First-principles data

1. KAlSe2 (I-42d): DFT (r2SCAN) (remark: without LO-TO splitting) highest-frequency Γ mode without LO–TO splitting 379 cm⁻¹
2. MgHg4Se4Te (I-4m2), +3.6% isotropic strain within the (001) plane: DFT (r2SCAN) (remark: without LO-TO splitting) highest-frequency Γ mode without LO–TO splitting 267 cm⁻¹
3. Y2NiAuC (P4/mmm): MACE-MPA-0 (machine-learned potential) (remark: without LO-TO splitting) highest-frequency Γ mode without LO–TO splitting 765 cm⁻¹
4. wurtzite cadmium(II) telluride, ε_[0001] = -0.5%, uniaxial: hybrid DFT (HSE06) (remark: without LO-TO splitting) highest-frequency Γ mode without LO–TO splitting 143 cm⁻¹ [measured: unstrained CdTe (F-43m): highest zone-centre phonon 141 cm⁻¹ (Raman scattering)]